Within r2SCAN, cubic lithium zinc antimonide is found to have a volume of 21.3 Å³/atom.
Within r2SCAN, Li<sub>2</sub>Co(CO<sub>3</sub>)<sub>2</sub> (space group #43) is found to have a net magnetic moment of 0.00 μB/atom.
MgInAlS<sub>4</sub> (space group #82) was studied in AFQMC on cohesion (against r²SCAN+rVV10), where its correction by AFQMC to the cohesive energy equals -0.05 eV per atom.
Within AFQMC on cohesion (against r²SCAN), Li2SnGeS4 (space group I-42m) is found to have a correction by AFQMC to the cohesive energy of 0.14 eV per atom.
Within r²SCAN+rVV10, Si<sub>2</sub>BP (space group #122) is found to have a bulk modulus of 127 GPa.
Within r2SCAN, the Sm-Cu-Sn compound SmCu2Sn2 (space group P4/nmm, No. 129) is found to have a formation energy of -0.43 eV/atom.
Bi<sub>2</sub>(SeO<sub>3</sub>)<sub>2</sub>(SeO<sub>4</sub>) (space group #15) was studied in r²SCAN+rVV10, where its formation energy equals -1.06 eV/atom.
Within r²SCAN+DMFT at 600 K, paramagnetic, Cu<sub>3</sub>Mo<sub>2</sub>O<sub>9</sub> (space group #11) (double counting: following, bands: r2scan, kelvin: 600) is found to have a lasting local moment by DMFT of 0.86 μB and an instantaneous local moment by DMFT of 0.947 μB.
CsCeS<sub>2</sub> (space group #166) was studied in r²SCAN+rVV10, where its density equals 4.44 g/cm³, its energy above competing phases equals -139 meV/atom and its cohesive energy equals 4.95 eV/atom.
PdSbTe (space group #198) was studied in r2SCAN, where its calculated band gap equals 0.00 eV. In experiments on PdSbTe (cobaltite type), the band gap is 0 eV (a metal, no gap).
Within r2SCAN, yttrium oxytelluride (space group #164) is found to have a density of 5.89 g/cm³ and a cohesive energy of 6.41 eV/atom.
Within GW (G₀W₀@HSE06), GaAlSb2 (space group P-4m2) is found to have a calculated band gap of 1.37 eV.
rutile (titania) (no spin) was studied in r2SCAN, where its volume equals 10.4 Å³/atom. In experiments on TiO2 (P42/mnm), the volume is 10.39 Å³/atom (300 K, diffraction).
dolomite-type MgSn(BO<sub>3</sub>)<sub>2</sub>(2-1-16) surface was studied in r2SCAN, where its surface energy equals 1.27 J/m2.
Zr<sub>2</sub>Mn<sub>4</sub>P<sub>3</sub> (space group #189) was studied in r²SCAN+DMFT at 600 K with a fixed double counting, paramagnetic, where its paramagnet's gap by DMFT equals 0.0 eV, its largest instantaneous local moment along one axis by DMFT equals 2.48 μB and its lasting local moment by DMFT equals 1.77 μB.
AgMgGaTe<sub>3</sub> (space group #8) was studied in r2SCAN, where its net magnetic moment equals 0.00 μB/atom.
Within r2SCAN, Na<sub>2</sub>PdH<sub>4</sub> (space group #139) is found to have a bulk modulus of 24 GPa.
barium hexafluorostannate (space group #148) was studied in AFQMC on the volume (with the RPA's size correction), where its bulk modulus by AFQMC equals 50 GPa, its volume by AFQMC equals 14.40 Å³ per atom and its correction by AFQMC to the volume equals 1.4 %.
Sc<sub>4</sub>Fe<sub>4</sub>Ge<sub>7</sub> (space group #139) was studied in r2SCAN, where its net magnetic moment equals 0.00 μB/atom.
Within r²SCAN+rVV10, ordered CdSe<sub>0.8</sub>S<sub>0.2</sub>(11-21) surface (space group #156) is found to have a surface energy of 0.51 J/m2.
HfNb<sub>6</sub>Mo<sub>2</sub>(40-1) surface (space group #12) was studied in r2SCAN, where its work function equals 3.75 eV.
Within r2SCAN, MnFe<sub>2</sub>Ge<sub>3</sub> (space group #65) is found to have a net magnetic moment of 0.00 μB/atom.
Dy<sub>3</sub>NiGaSe<sub>7</sub> (space group #173) (double counting: following, bands: r2scan, kelvin: 600) was studied in r²SCAN+DMFT at 600 K with no U on the anions, paramagnetic (remark: 4f levels left out; 4f moments left out), where its paramagnet's gap by DMFT equals 1.94 eV, its paramagnet's largest lasting local moment along one axis by DMFT equals 1.75 μB and its largest instantaneous local moment along one axis by DMFT equals 1.83 μB.
Ra<sub>8</sub>Bi<sub>4</sub>O<sub>17</sub> (space group #8) was studied in HSE06, where its calculated least direct gap equals 1.95 eV.
Within HSE06, Tl<sub>3</sub>S<sub>2</sub> (space group #11) is found to have a calculated least direct gap of 1.34 eV.
Within r2SCAN, Ni4Pd (space group I4/mmm) is found to have a bulk modulus of 208 GPa.
Within r²SCAN+rVV10, SiI<sub>2</sub>Br (space group #12) is found to have a volume of 39.1 Å³/atom.
ScCuAl (space group #38) was studied in r2SCAN, where its formation energy equals -0.45 eV/atom.
Within r2SCAN, the (11-20) surface of Fe2Co2Ge (space group R-3m) is found to have a surface energy of 2.12 J/m2.
Y<sub>12</sub>Co<sub>6</sub>Ga (space group #204) was studied in r2SCAN, where its calculated band gap equals 0.00 eV.
Within G₀W₀@r²SCAN (with r²SCAN's spin-orbit coupling added), SbAsSe<sub>3</sub> (space group #62) is found to have a calculated least direct gap by G0W0 with spin-orbit coupling of 0.98 eV and a calculated excess of the least direct gap over the band gap by G0W0 with spin-orbit coupling of 0.05 eV.
Within the RPA on formation and cohesion (on r²SCAN's orbitals), arsenic(V) sulfide (space group #2) is found to have a cohesive energy by the RPA of 2.78 eV per atom.